Compound	Symmetry	System	Method	Remark	Result	experiment
Na2PbNiO4	I2_12_12_1	temperature: 300	r2SCAN+U	-	four-phonon scattering fraction for heat-carrying modes at 300 K from the Boltzmann transport equation with r2SCAN+U 3.0 %; phonon mean free path at 50% cumulative lattice thermal conductivity at 300 K (BTE, r2SCAN+U) 55.2 nm	-
ordered W0.5Mo0.5S2(100)	Pmma	-	r2SCAN+D4	-	surface energy σ 0.17 J/m^2	-
Ir3Ga4Ge3	Im-3m	-	r2SCAN	-	formation energy from the elements -0.28 eV atom⁻¹	-
BeAlB	F-43m	temperature: 300	r2SCAN	without scattering by electrons	maximum directional lattice thermal conductivity at 300 K from the Boltzmann transport equation with r2SCAN 28.91 W/m-K; isotope-pure κ_ph at T = 300 K, averaged over directions (BTE, r2SCAN) 29.35 W/m-K; κ_lat along the a axis at 300 K from the phonon Boltzmann equation in r2SCAN 28.91 W/m-K; κ_lat,b (300 K, BTE, r2SCAN) 28.91 W/m-K; lattice thermal conductivity along the c axis at 300 K (BTE, r2SCAN) 28.91 W/m-K	-
TlInF6	P1	-	r2SCAN	-	ρ 7.16 g/cc; ΔE vs. competing phases 28 meV atom⁻¹; cohesive energy 3.60 eV atom⁻¹	-
ScZrFe4	F-43m	-	r2SCAN	-	average volume per atom 14.7 A^3/atom	-
AuAlTe2	Ibam	temperature: 900, bands: hse06, carriers: electrons, doping: 19	strained cells' levels (r2SCAN, without spin-orbit coupling)	-	deformation potential Ξ of the conduction band 0.6 eV	-
PdCu2Te	I4/mmm	-	r2SCAN	-	net spin moment 0.00 Bohr magnetons per atom	-
LaTaO4	P2_1/c	-	r2SCAN	-	average volume per atom 13.7 A^3/atom	LaTaO4 (Cmc21): volume 13.63 Å³/atom (diffraction)
Zr6ReOs2	Cmcm	gap: HSE06, wavelength: 365, period: 100, width: 30, height: 150	r2SCAN, with independent particles	-	365 nm refractive index (RI) of the film 3.21; imaginary part of the film's refractive index at 365 nm 3.29	-
La3AuIn2Se8	I-42d	-	r2SCAN	-	elastic shear modulus 17 GPa; tensile modulus 46 GPa	-
Sr2C12HF	P-6m2	-	r2SCAN	-	elastic shear modulus 91 GPa; tensile modulus 225 GPa	-
BaPtGe	P2_13	-	r2SCAN	-	average volume per atom 26.1 A^3/atom	volume 25.59 Å³/atom (diffraction)
MgAs4(111)	P2_1/c	-	r2SCAN	-	surface energy σ 0.58 J/m^2	-
HfB2O5	Pbcn	-	r2SCAN, of the electrons alone, at long wavelengths	-	optical birefringence 0.148; index of refraction 1.745	-
Li2BC5	Cmcm	-	r2SCAN	-	net spin moment 0.00 Bohr magnetons per atom	-